DFT results

| Formula | Space group | Case | Functional | Theoretical smallest valence-to-conduction band gap at the same k-point [eV] | experimental value |
|---|---|---|---|---|---|
| monoclinic ZnAl₂GeN₄ | Pm | constrained to the ZnAl₂SnN₄ lattice | HSE06 | 2.440 | - |
| rhombohedral CdZn₄S₃Te₂ | R3m | +1.5% (112̄0) biaxial strain | revTPSS | 0.327 | - |
| triclinic PdS₂Cl₆ | P1̄ | - | HSE06+D3 | 3.087 | - |
| monoclinic Pb₃HgTe₄ | C2/m | - | M06 | 1.234 | - |
| monoclinic Cs₂PbBr₄ | C2/m | (010) biaxial strain, ε∥ = +2%, ε⊥ = 0 | HSE06 | 3.934 | - |
| tetragonal CaSrZnN₂ | I4mm | - | MS0 | 1.263 | - |
| rhombohedral Ag₃AuSe₂ | R3̄c | constrained to the Na₃AuSe₂ lattice | HSE06 | 1.853 | unstrained Ag3AuSe2 (I4132): band gap = 0.9 eV (powder, diffuse reflectance) |
| cubic lithium oxide (Li₂O) | Fm3̄m | -1% [001] uniaxial strain | HSE06 | 7.102 | - |
| SrCaSn2O6 | Imm2 | - | SCAN | 2.809 | - |
| hexagonal RbAgTe | P6̄m2 | constrained to the CsAgTe lattice | HSE06 | 1.141 | - |
| hexagonal barium nickelate (BaNiO₃) | P6₃mc | - | HISS+SOC | 3.691 | - |
| rhombohedral Sr₂LaTaSe₆ | R3̄ | constrained to the Ba₂LaTaSe₆ lattice | HSE06 | 1.422 | - |